Calculated properties

RuNiCu3 (I4mm, tetragonal), -2.4% biaxial strain in the (110) plane
functional: LAK
mean density of states in a window of roughly ±0.2 eV centred on E_F: 0.928 states/eV per atom

fcc Ir, at 1.5 GPa
functional: GGA-PBEsol
mean density of states in a window of roughly ±0.2 eV centred on E_F: 0.956 states/eV per atom
average v_F: 7.614 10⁵ m/s
Drude ħω_p (rms average over x, y and z): 10.44 eV
⟨ρλ⟩ (orientational average): 3.741 10⁻¹⁶ Ω m²
measured: Ir (Fm-3m): product of resistivity and mean free path = 3.8 10⁻¹⁶ Ω m² (film, 295 K, by Fuchs' model, Fuchs-Sondheimer fit of resistivity against thickness)

HfTaSe2Te2, sheet
functional: r²SCAN
mean density of states in a window of roughly ±0.2 eV centred on E_F: 0.439 states/eV per atom

ordered W0.5Mo0.5C (Pmm2, orthorhombic)
functional: r²SCAN
mean density of states in a window of roughly ±0.2 eV centred on E_F: 0.173 states/eV per atom
average v_F: 5.041 10⁵ m/s

Hf4S5Te2Se, 2D sheet
functional: GGA-PBEsol
remark: doubtful
mean density of states in a window of roughly ±0.2 eV centred on E_F: 0.081 states/eV per atom

YLuP4C4 (P4/m, tetragonal)
functional: AM05
mean density of states in a window of roughly ±0.2 eV centred on E_F: 0.441 states/eV per atom

corundum-type Ti2O3 (R-3c, rhombohedral)
functional: LDA
mean density of states in a window of roughly ±0.2 eV centred on E_F: 0.536 states/eV per atom

LaBiTi2O6 (R32, rhombohedral), at 7.5 GPa
functional: GGA-PBE
mean density of states in a window of roughly ±0.2 eV centred on E_F: 0.353 states/eV per atom

CuO2 (Cmcm, orthorhombic), at 20 GPa
functional: LDA (VWN)
mean density of states in a window of roughly ±0.2 eV centred on E_F: 0.760 states/eV per atom

MnP-type NiSi, +1% biaxial strain in the (001) plane
functional: GGA-PBE
mean density of states in a window of roughly ±0.2 eV centred on E_F: 0.258 states/eV per atom
E(ε) − E(0): 2.335 meV/atom
average of the two in-plane principal stresses (tension taken as positive): 2.968 GPa

Ta2VN3 (P-6, hexagonal), -2.25% biaxial strain in the (0001) plane, other dimensions held
functional: GGA-PBE
remark: doubtful
mean density of states in a window of roughly ±0.2 eV centred on E_F: 0.181 states/eV per atom

Ga5NP3As (Cm, monoclinic)
functional: PBE+D3(BJ)
mean density of states in a window of roughly ±0.2 eV centred on E_F: 0.009 states/eV per atom

PtPdSi2 (Pmn2_1, orthorhombic)
functional: RPBE+SOC
mean density of states in a window of roughly ±0.2 eV centred on E_F: 0.273 states/eV per atom

CuBe4As3 (P-6m2, hexagonal)
functional: AM05
mean density of states in a window of roughly ±0.2 eV centred on E_F: 0.343 states/eV per atom

TaVS5 (I4mm), on the lattice of TaNbS5
functional: GGA-PBEsol
mean density of states in a window of roughly ±0.2 eV centred on E_F: 0.602 states/eV per atom
electron spin polarization in an energy window around E_F: 27.14 %
largest on-site spin moment: 0.604 μB

high-temperature hexagonal CsCuCl3 (P63/mmc), at 1 GPa
functional: GGA-PBEsol
mean density of states in a window of roughly ±0.2 eV centred on E_F: 0.831 states/eV per atom
electron spin polarization in an energy window around E_F: -89.60 %
largest on-site spin moment: 0.474 μB
measured: CsCuCl3 (hexagonal, P6122) at ambient pressure: ordered moment = 0.58 μB (for Cu, 4.2 K)

hcp La (P63/mmc), -1.6% biaxial strain in the (0001) plane
functional: r²SCAN
mean density of states in a window of roughly ±0.2 eV centred on E_F: 1.848 states/eV per atom
average v_F: 3.676 10⁵ m/s
average of the two in-plane principal stresses (tension taken as positive): -0.746 GPa

TiNbAl6 (Cmmm, orthorhombic), -1% uniaxial strain along [100]
functional: r²SCAN
mean density of states in a window of roughly ±0.2 eV centred on E_F: 0.286 states/eV per atom
E(ε) − E(0): 1.532 meV/atom
uniaxial normal stress (compression negative): -3.208 GPa

CrNBr (Cmmm), at 6 GPa
functional: GGA-PBE
mean density of states in a window of roughly ±0.2 eV centred on E_F: 0.482 states/eV per atom
electron spin polarization in an energy window around E_F: 70.47 %

InCu2 (P6/mmm, hexagonal)
functional: PBE+SOC
mean density of states in a window of roughly ±0.2 eV centred on E_F: 0.223 states/eV per atom
average v_F: 11.06 10⁵ m/s

TiMoTe4 (P-6m2), +1.5% shear strain between [1-100] and [11-20]
functional: r²SCAN
mean density of states in a window of roughly ±0.2 eV centred on E_F: 0.233 states/eV per atom

TiTaNbC3 (P3m1, trigonal), on the lattice of VTaNbC3
functional: TPSS
mean density of states in a window of roughly ±0.2 eV centred on E_F: 0.312 states/eV per atom

Fe7Ni (C2/m, monoclinic), -1% biaxial strain in the (001) plane
functional: GGA-PBE
mean density of states in a window of roughly ±0.2 eV centred on E_F: 0.983 states/eV per atom
electron spin polarization in an energy window around E_F: 10.26 %
largest on-site spin moment: 2.237 μB

Na3Pb2 (C2/m, monoclinic)
functional: LDA
remark: doubtful
mean density of states in a window of roughly ±0.2 eV centred on E_F: 0.304 states/eV per atom